trigonal As₄CaMg₅ in P-3m1, (10-10) biaxial strain, ε = -4.5% by LDA => strain-induced change in total energy 30.99 meV per atom, average in-plane stress (σxx + σyy)/2 (tensile > 0) -5.472 GPa
RuMo3CN in Imm2 by PBEsol => mean atomic volume 11.8 Å3/atom
B2AsP in P3m1, 4 + 4 superlattice by HSE06 => calculated energy band gap 1.42 eV
orthorhombic Al₂GaN₄Sc in Cmmm by WC => average electron effective mass 0.53 m₀
orthorhombic Al₃Ru₆TaZr₂ in Cmmm by HSE06 => mean atomic volume 14.9 Å3/atom
antiperovskite Mn4N in Pm-3m, at 6 GPa by MACE-MPA-0 (machine-learned potential) => mean atomic volume 10.1 Å3/atom [expt.: Mn4N (Pm-3m) at ambient pressure: volume = 11.57 Å³/atom (diffraction)]
rhombohedral MgS₂Se₂Zn₃ in R3m, +1% [0001] uniaxial strain, lateral dimensions fixed by r²SCAN => calculated direct band gap 2.007 eV
tetragonal AuBa₄C₂LiO₁₀ in I-42m by HSE06 => average electron effective mass 1.69 m₀